compound & space group & system & method & remark & formation energy per atom [eV per atom] & observed \\
\hline
HfZr$_{3}$N$_{4}$ & Pm$\bar{3}$m & - & PET-OMat-S (machine-learned potential) & - & -1.81 & - \\
LaY$_{3}$Al$_{4}$O$_{12}$ & Im$\bar{3}$m & - & LDA & doubtful: it includes the strain energy of another functional's geometry & -3.69 & - \\
Y$_{2}$ScInAl$_{8}$N$_{12}$ & Cm & - & PBEsol & - & -1.42 & - \\
SnGeBi$_{2}$Sb$_{2}$Te$_{8}$ & - & 2D sheet & SCAN & doubtful: it includes the strain energy of another functional's geometry & -0.09 & - \\
BiSb3Se2Te4 & - & sheet & PBE & - & -0.21 & - \\
In$_{4}$GaSb$_{5}$ & R3m & - & PET-OMAD-S (machine-learned potential) & - & -0.07 & - \\
Sn$_{3}$WS$_{4}$Se$_{4}$ & P$\bar{6}$m2 & - & rVV10 & - & -0.18 & - \\
Si8GeC5Sn2 & Cm & - & MACE-MPA-0 (machine-learned potential) & - & 0.40 & - \\
Ta$_{2}$O$_{5}$ & Cmmm & - & PBEsol & doubtful: it includes the strain energy of another functional's geometry & -2.90 & Ta2O5 (phase not stated): formation enthalpy = -2040 kJ/mol (298 K) \\
MnCoNi$_{2}$ & Pmmm & - & PET-OMat-S (machine-learned potential) & not the ground state & -0.02 & - \\
Mg$_{4}$Cd$_{2}$P$_{2}$I$_{5}$Cl & I4/mmm & - & PET-OMat-S (machine-learned potential) & - & -0.67 & - \\
ScBiSb2Te6 & Pm & sheet, 1 layer & PBE+D3(BJ) & - & -0.32 & - \\
PtNiGeSi & P2$_{1}$/m & - & PET-OMat-S (machine-learned potential) & - & -0.47 & - \\
ScAlN2 & P4/mmm & - & r²SCAN & - & -1.62 & - \\
BaMnGe & P4/nmm & - & LDA & doubtful: this method may have relaxed the cell to another structure than the given one & -0.21 & - \\
WN & P6$_{3}$mc & - & PET-OMat-S (machine-learned potential) & - & -0.17 & WN (δ, WC-type, P-6m2): formation enthalpy = -24.5 kJ/mol (298 K) \\
SnSb2Se2Te2 & R3m & - & SevenNet-l3i5+D3(BJ) (machine-learned potential) & - & -0.26 & - \\
beta-Ga$_{2}$O$_{3}$ & C2/m & - & r²SCAN & doubtful: it includes the strain energy of another functional's geometry & -2.04 & formation enthalpy = -1089 kJ/mol (298 K, Kubaschewski thermochemical tables) \\
BiSbSe$_{2}$Te & R3m & 2D sheet, 1 layer & PBEsol+D3(BJ) & doubtful: it includes the strain energy of another functional's geometry & -0.13 & - \\
CaZrCo$_{4}$Si$_{4}$ & C2/m & - & MACE-MPA-0 (machine-learned potential) & - & -0.70 & - \\
Ca2N & R-3m & - & MACE-MPA-0 (machine-learned potential) & - & -0.79 & - \\
Ta$_{3}$NbN$_{4}$O$_{4}$ & Cm & - & PBEsol & - & -1.92 & - \\
Zn$_{6}$P$_{3}$I$_{2}$Cl & - & 2D sheet & PBE & doubtful: it includes the strain energy of another functional's geometry & -0.40 & - \\
BaSrHf2O6 & Cmmm & - & SevenNet-0 (machine-learned potential) & - & -3.41 & - \\